ThFe5 (P6/mmm): theory against experiment

Volume
- calculated, PBE: 14.93 Å³/atom
- calculated, r2SCAN: 15.26 Å³/atom
- expt.: 15.34 Å³/atom (diffraction)